First-principles data

At the BEEF-vdW level, LaAu [Pnma] shows an average volume per atom of 28.6 Å³/atom.
At the DFT-PBEsol level, Zr4CN3 [Cmmm] shows an average volume per atom of 12.0 Å³/atom.
At the PET-OMAD-S (machine-learned potential) level, BaRhIrSn2 [I-4m2] (+1.2% biaxial strain parallel to (100)) shows an average volume per atom of 23.6 Å³/atom.
At the optPBE-vdW level, Al5PtCo2 [I4/mmm] shows an average volume per atom of 13.5 Å³/atom.
According to r2SCAN+SOC, ZnPo [P63mc] (+3% biaxial strain in the (0001) plane) has an average volume per atom of 33.5 Å³/atom. As measured, unstrained ZnPo (F-43m) has a volume of 31.39 Å³/atom (diffraction).
According to DFT-PBEsol, Ti4Ge3O [Cmmm] has an average volume per atom of 15.2 Å³/atom.
According to DFT-PBEsol, InAl5PAs5 [Pmm2] has an average volume per atom of 23.3 Å³/atom.
According to CHGNet 0.3.0 (machine-learned potential), La2Ni4InSi3 [P-4m2] (-3% uniaxial strain along [100]) has an average volume per atom of 17.1 Å³/atom.